high-temperature hexagonal barium monoaluminate was studied in SevenNet-0 (machine-learned potential), where its V/N equals 15.4 Å³/atom. As measured, BaAl2O4 (P6322) has a volume of 14.82 Å³/atom (diffraction). Within optB88-vdW, MoN (space group P63/mmc) (-1.2% biaxial strain in the (10-10) plane) is found to have a DOS within ~0.2 eV of EF of 0.380 states/eV per atom. IrGaS (space group Pmn21) was studied in GAM, where its V/N equals 17.3 Å³/atom. Within rev-vdW-DF2, NbS (niobium monosulfide) (space group P-6m2, #187) ((10-10) biaxial strain, ε∥ = +2%, ε⊥ = 0) (remark: without LO-TO splitting) is found to have an ω_max(Γ) of 330 cm-1. Within DFT (PBEsol), Co2FeSn3 (space group Cmmm, #65) (remark: not the ground state) is found to have a DOS within ~0.2 eV of EF of 1.020 states/eV per atom, a near-EF spin polarization of -60.73 % and a largest atomic spin magnetic moment of 1.369 Bohr magnetons. Within PET-MAD-S 1.6 (machine-learned potential), SnZn3SSe3 (space group Pmm2, #25) is found to have an E_f of -0.64 eV/atom. LuCo2 (space group I41/amd, #141) was studied in DFT (PBEsol) (remark: doubtful), where its DOS within ~0.4 eV of EF equals 1.224 states/eV per atom, its near-EF spin polarization equals -44.99 % and its largest atomic spin magnetic moment equals 1.061 Bohr magnetons. Within DFT (PBEsol), CoNi3Mn4 (space group Im-3m, #229) is found to have a mixing energy relative to NiMn and CoMn in the Pm-3m structure of 3.900 meV per atom, a Poisson's ratio (Hill) of 0.294, a speed of sound (longitudinal, polycrystalline) of 6.048 km s⁻¹, a S-wave velocity of the polycrystalline material of 3.266 km s⁻¹ and a Debye characteristic temperature from elastic data of 477.9 K. KHCl2 (space group C2/c, #15) was studied in DFT (PBEsol), where its V/N equals 26.4 Å³/atom. Within SCAN, LaCuP (space group P63/mmc) (on the lattice of LaRhP) (remark: doubtful: the average over energy may be far from the value at the Fermi level itself, and can even change the other way) is found to have a DOS within ~0.2 eV of EF of 0.712 states/eV per atom. CaZnSSe (space group Pmm2) was studied in DFT-LDA (remark: without LO-TO splitting), where its ω_max(Γ) equals 292 cm-1. Within BLYP, LaPd2Ga3 (space group P6/mmm, #191) is found to have an E_f of -0.66 eV/atom.